Calculated properties

MACE-MPA-0 (machine-learned potential) run on Ti3NbO8 (P2/m, monoclinic) finished: formation energy = -3.0 eV/atom
rVV10 run on ZnPbS2 (P6_3mc, hexagonal) (remark: without LO-TO splitting) finished: highest zone-center phonon frequency = 331 cm-1
DFT (LDA) run on AlNaSi (P4/nmm, tetragonal), under biaxial strain of -1% in the (110) plane finished: volume = 20 Å³/atom; vs experiment: unstrained AlNaSi (P4/nmm): volume = 21.03 Å³/atom (diffraction)
MACE-MPA-0 (machine-learned potential) run on ZnMn2CdSe4 (Pm, monoclinic) (remark: not the ground state) finished: shear modulus (Hill average) = 14.96 GPa, Young's modulus (Hill average) = 40.40 GPa
DFT-PBEsol run on ScInO3 (R32, rhombohedral), [1-100]–[0001] shear strain: +1.5% (remark: doubtful) finished: hole mass (harmonic mean over directions) = 1.384 m_e
DFT-PBEsol run on PbSi5C6 (P3m1, trigonal) finished: volume = 12 Å³/atom
DFT-PBEsol run on AlTaO4 (P21) (remark: doubtful) finished: hole mass (harmonic mean over directions) = 2.241 m_e
rev-vdW-DF2 run on Al2B2N3Sb (P-6m2, hexagonal) finished: density of states within about 0.2 eV of the Fermi level = 0.491 states/eV per atom
r²SCAN+D3(BJ) run on HfTiS4 (P-3m1), +2% biaxial strain in the (0001) plane finished: theoretical band gap = 0.6 eV
HSEsol run on copper indium oxide (R3m, rhombohedral) finished: theoretical band gap = 0.0 eV
WC run on Sn4Pt (Ccce, orthorhombic) finished: density of states within about 0.2 eV of the Fermi level = 0.315 states/eV per atom
PET-OMAD-S (machine-learned potential) run on BiTlK2Cl6 (Fm-3m, cubic) (remark: without LO-TO splitting) finished: highest zone-center phonon frequency = 263 cm-1
DFT-PBE run on LaLuAl2O6 (Imm2) finished: volume = 11 Å³/atom
PBE0@PBE run on wurtzite zinc(II) selenide (P6_3mc, hexagonal) finished: theoretical band gap = 2.9 eV; vs experiment: band gap = 2.8 eV (wurtzite, 300 K, direct)
DFT (r2SCAN) run on SnZr3 (Fm-3m, cubic) finished: lowest optical phonon at the zone centre (negative if imaginary) = 121.7 cm⁻¹
PBE0 run on bismuth scandate (P3m1, trigonal) finished: theoretical smallest direct gap = 3.013 eV
PBE+D3 run on wurtzite GaN (P63mc) (remark: without LO-TO splitting) finished: highest zone-center phonon frequency = 665 cm-1; vs experiment: highest zone-centre phonon = 692 cm⁻¹ (300 K, inelastic x-ray scattering)
DFT-PBEsol run on rocksalt vanadium monoxide (remark: not the ground state; doubtful) finished: density of states within about 0.2 eV of the Fermi level = 1.165 states/eV per atom, mean Fermi velocity = 4.433 10⁵ m/s
rev-vdW-DF2 run on ordered WS0.25Se1.75 (P3m1, trigonal), under biaxial strain of +1.6% in the (0001) plane finished: mean electron effective mass = 0.47 m_e
r²SCAN+rVV10 run on GeSc2Te4 (R3m, rhombohedral) finished: density of states within about 0.2 eV of the Fermi level = 0.189 states/eV per atom
DFT-PBE run on Ge2SnTiO6 (P4/mmm, tetragonal) finished: theoretical smallest direct gap = 1.978 eV
PBE+D3(BJ) run on Ti2N2IBr (Pmm2) (remark: without LO-TO splitting) finished: highest zone-center phonon frequency = 627 cm-1
Stillinger-Weber (force field) run on ordered Cd0.2Hg0.8S (R3m, rhombohedral), under biaxial strain of -2.4% in the (0001) plane finished: energy relative to the unstrained cell = 11.01 meV/atom, mean in-plane stress, positive in tension = -2.997 GPa
SevenNet-l3i5 (machine-learned potential) run on Ta2GeC (P3m1, trigonal) finished: lowest optical phonon at the zone centre (negative if imaginary) = 20.19 cm⁻¹